Al5 Ga2 P4 Sb3 [R3m], under biaxial strain of +4.5% in the (11-20) plane, other dimensions fixed by r²SCAN (remark: without LO-TO splitting) → highest optical phonon frequency at Γ 405 cm^-1
GaAl3N4 [Amm2], +1% uniaxial strain along [100] by r²SCAN → calculated minimum direct band gap 3.860 eV; vs experiment: GaAl3N4 (alloy, P63mc): band gap 5.2 eV (film, doped, 295 K, photoluminescence)
C3 Nb4 [I4/mmm] by PBEsol → density of states N(E) averaged over approximately EF ± 0.2 eV 0.411 states/eV per atom
Cu2 Hf1 S4 Zn1 [I-42m], biaxially strained by -0.8% in the (001) plane by HSE06 → calculated minimum direct band gap 2.423 eV
K2 Na2 O4 Sn1 [C2/m] by PBEsol → K0 50 GPa
BaNiBr6 [R-3m] by HSE06 → average volume per atom 31 Å³ per atom
Al1 As1 In2 P2 [P3m1], biaxially strained by +0.5% in the (0001) plane by HSE06 → calculated minimum direct band gap 1.786 eV
Co1 Mg4 Pt3 Sb4 [P-43m] by r2SCAN-L → density of states N(E) averaged over approximately EF ± 0.4 eV 0.508 states/eV per atom, mixing energy relative to MgCoSb and MgPtSb in the F-43m structure -13.89 meV atom⁻¹
Pb2CdSnTe4 [P4mm] by optB88-vdW → average volume per atom 34 Å³ per atom
infinite-layer CaCuO2, biaxially strained by +0.8% in the (110) plane by r²SCAN → a-axis length 3.843 Å, c lattice constant 3.189 Å, ρ_calc 4.782 g/cm³, mean NN distance 2.065 Å, shortest center-to-vertex distance in the Cu coordination polyhedron 1.921 Å, longest center-to-vertex distance in the Cu coordination polyhedron 1.921 Å; vs experiment: unstrained CaCuO2 (P4/mmm): a = 3.853, c = 3.177 Å (powder)
Ca1 Co2 Si2 [I4/mmm] by PET-OMat-S (machine-learned potential) → max. Γ phonon freq. (computed cell) 380.5 cm^-1
B2 Fe1 Mn3 [Fmm2], biaxially strained by +1% in the (001) plane by r²SCAN → a-axis length 4.068 Å, b lattice parameter 7.071 Å, c lattice constant 7.137 Å, ρ_calc 7.839 g/cm³, mean NN distance 2.109 Å, shortest center-to-vertex distance in the Mn coordination polyhedron 2.146 Å